Simulation summary

rhombohedral thallium arsenide Tl4As3 (R-3m, no. 166) by MS2 => D(E) averaged from about 0.2 eV below to about 0.2 eV above EF 0.523 states/eV per atom
SrNiOTe (Cmcm), at 2 GPa by r²SCAN+SOC (remark: doubtful: the average over energy may be far from the value at the Fermi level itself, and can even change the other way) => D(E) averaged from about 0.2 eV below to about 0.2 eV above EF 0.265 states/eV per atom
Fe2Co2Ni (C2/m), at 10 GPa by DFT (r2SCAN) => D(E) averaged from about 0.2 eV below to about 0.2 eV above EF 0.662 states/eV per atom, spin polarization around the Fermi energy -61.47 %, highest spin magnetic moment among all atomic sites 2.799 μ_B
rhombohedral Hf2Ti2C3N (R-3m, no. 166), (0001) in-plane biaxial strain of +2% by WC => D(E) averaged from about 0.2 eV below to about 0.2 eV above EF 0.155 states/eV per atom
trigonal palladium rhenium telluride PdReTe4 (P-3m1, no. 164), pressure: 6 GPa by rev-vdW-DF2 => D(E) averaged from about 0.2 eV below to about 0.2 eV above EF 0.881 states/eV per atom
hexagonal La3Pt intermetallic (P6_3/mmc, no. 194) by DFT (r2SCAN) (remark: doubtful) => D(E) averaged from about 0.2 eV below to about 0.2 eV above EF 1.237 states/eV per atom
cubic iron aluminum hydride Fe3AlH (Pm-3m, no. 221) by DFT (r2SCAN) => D(E) averaged from about 0.2 eV below to about 0.2 eV above EF 0.502 states/eV per atom, spin polarization around the Fermi energy -27.76 %, highest spin magnetic moment among all atomic sites 2.414 μ_B
orthorhombic TiNbMo2 intermetallic (Imm2, no. 44), uniaxial ε_[100] = +1.6%, ε⊥ = 0 by DFT (PBE) => D(E) averaged from about 0.2 eV below to about 0.2 eV above EF 0.906 states/eV per atom, average electron speed at the Fermi level 4.021 10⁵ m/s, ΔE vs. the undeformed cell 4.322 meV per atom, uniaxial normal stress (compression negative) 4.782 GPa
HfMo3N4 (P2/m), -1% biaxial strain in the (001) plane by DFT (PBE) => D(E) averaged from about 0.2 eV below to about 0.2 eV above EF 0.441 states/eV per atom, ΔE vs. the undeformed cell 4.329 meV per atom, mean in-plane normal stress in the tension-positive convention -6.531 GPa
trigonal Si3CGe2 (P3m1, no. 156) by DFT-LDA => D(E) averaged from about 0.2 eV below to about 0.2 eV above EF 0.140 states/eV per atom
FePSe3 (R-3) by DFT-LDA => D(E) averaged from about 0.2 eV below to about 0.2 eV above EF 0.532 states/eV per atom
orthorhombic MnFeNi6 intermetallic (Pmm2, no. 25) by DFT (PBEsol) => D(E) averaged from about 0.2 eV below to about 0.2 eV above EF 1.023 states/eV per atom, spin polarization around the Fermi energy -39.15 %, highest spin magnetic moment among all atomic sites 2.949 μ_B
CsCl-type NiAl by DFT (r2SCAN) => D(E) averaged from about 0.2 eV below to about 0.2 eV above EF 0.404 states/eV per atom, average electron speed at the Fermi level 7.148 10⁵ m/s, E − E(P213) -36.97 meV per atom
MnFeCo (I4mm), +2% uniaxial strain along [100], other dimensions held by DFT (PBE) => D(E) averaged from about 0.2 eV below to about 0.2 eV above EF 1.119 states/eV per atom, average electron speed at the Fermi level 2.778 10⁵ m/s, spin polarization around the Fermi energy 43.72 %, highest spin magnetic moment among all atomic sites 2.486 μ_B
hexagonal LaAgCu intermetallic (P-6m2, no. 187), sheared by +0.75% between the [1-100] and [11-20] axes by DFT (PBE) => D(E) averaged from about 0.2 eV below to about 0.2 eV above EF 0.717 states/eV per atom, average electron speed at the Fermi level 4.774 10⁵ m/s, ΔE vs. the undeformed cell 0.010 meV per atom, shear stress τ 0.052 GPa
CrMoO6 (P4/mmm) by DFT (PBEsol) => D(E) averaged from about 0.2 eV below to about 0.2 eV above EF 0.473 states/eV per atom
Pb2FeTaO6 (P4/mmm) by DFT (PBE) (remark: not the ground state) => D(E) averaged from about 0.2 eV below to about 0.2 eV above EF 0.268 states/eV per atom, spin polarization around the Fermi energy -51.85 %, highest spin magnetic moment among all atomic sites 3.486 μ_B [experiment: Pb2FeTaO6 (alloy, R3m): ordered moment 3.08 μB (for Fe, 10 K, neutron powder diffraction)]
monoclinic tantalum niobium carbide TaNb2C3 (Cm, no. 8) by DFT (PBEsol) => D(E) averaged from about 0.2 eV below to about 0.2 eV above EF 0.807 states/eV per atom
hexagonal ordered Sn0.5Ge0.5 (P6_3/mmc, no. 194) by DFT (r2SCAN) => D(E) averaged from about 0.2 eV below to about 0.2 eV above EF 0.485 states/eV per atom, average electron speed at the Fermi level 10.45 10⁵ m/s
titanium nitride TiN, at the lattice parameters of ZrN by PW91 => D(E) averaged from about 0.2 eV below to about 0.2 eV above EF 0.616 states/eV per atom, average electron speed at the Fermi level 5.232 10⁵ m/s
monoclinic Ru2Pt intermetallic (C2/m, no. 12), sheared by +2.25% between the [001] and [010] axes by DFT (PBEsol) => D(E) averaged from about 0.2 eV below to about 0.2 eV above EF 0.940 states/eV per atom, ΔE vs. the undeformed cell 3.175 meV per atom, shear stress τ 3.266 GPa
cubic PtAu intermetallic (Pm-3m, no. 221) by optB88-vdW => D(E) averaged from about 0.2 eV below to about 0.2 eV above EF 0.753 states/eV per atom, average electron speed at the Fermi level 4.614 10⁵ m/s, relative energy E_rel vs. the CuPt-type polymorph 84.89 meV per atom
orthorhombic FeCoPtNi intermetallic (Pmmm, no. 47) by DFT (PBE) => D(E) averaged from about 0.2 eV below to about 0.2 eV above EF 0.675 states/eV per atom, average electron speed at the Fermi level 3.701 10⁵ m/s, spin polarization around the Fermi energy -43.43 %, highest spin magnetic moment among all atomic sites 2.875 μ_B
In2Bi (P6/mmm) by LAK (remark: doubtful) => D(E) averaged from about 0.2 eV below to about 0.2 eV above EF 0.400 states/eV per atom
tetragonal lead zirconium niobium oxide Pb2ZrNbO6 (P4/mmm, no. 123), pressure: 20 GPa by DFT (PBEsol) => D(E) averaged from about 0.2 eV below to about 0.2 eV above EF 0.318 states/eV per atom
cubic CaPb3 intermetallic (Pm-3m, no. 221) by SCAN (remark: doubtful: the k-mesh, or the interpolation on it, may be too coarse) => D(E) averaged from about 0.2 eV below to about 0.2 eV above EF 0.449 states/eV per atom, average electron speed at the Fermi level 4.883 10⁵ m/s
LaAg2 (P6/mmm) by DFT (r2SCAN) => D(E) averaged from about 0.2 eV below to about 0.2 eV above EF 0.783 states/eV per atom, average electron speed at the Fermi level 4.519 10⁵ m/s
bcc Zr, pressure: 1.5 GPa by DFT (PBEsol) => D(E) averaged from about 0.2 eV below to about 0.2 eV above EF 1.780 states/eV per atom, average electron speed at the Fermi level 4.057 10⁵ m/s
trigonal ordered VS0.5Se1.5 (P3m1, no. 156) by PBE+D3(BJ) => D(E) averaged from about 0.2 eV below to about 0.2 eV above EF 0.422 states/eV per atom, spin polarization around the Fermi energy -26.47 %, highest spin magnetic moment among all atomic sites 0.831 μ_B
tetragonal YBaCuFeO5 (P4mm, no. 99), +1.5% axial strain in the [001] direction by revPBE => D(E) averaged from about 0.2 eV below to about 0.2 eV above EF 0.224 states/eV per atom, spin polarization around the Fermi energy -13.86 %, highest spin magnetic moment among all atomic sites 3.126 μ_B
HfZrN2 (P4/mmm), +1.6% biaxial strain in the (001) plane, other dimensions held by DFT (PBE) => D(E) averaged from about 0.2 eV below to about 0.2 eV above EF 0.330 states/eV per atom, average electron speed at the Fermi level 9.658 10⁵ m/s, ΔE vs. the undeformed cell 11.57 meV per atom, mean in-plane normal stress in the tension-positive convention 9.273 GPa
tetragonal Ni2NBr (P-4m2, no. 115), at the lattice parameters of Ni2NCl by DFT (PBEsol) => D(E) averaged from about 0.2 eV below to about 0.2 eV above EF 0.758 states/eV per atom, average electron speed at the Fermi level 1.922 10⁵ m/s